Benchmark for AgCu4(AsO4)3 (C2/c)

Volume. Calculations give 12.12 Å³/atom with r2SCAN+U and 12.14 Å³/atom with r²SCAN. Measurements give 12.17 Å³/atom (diffraction).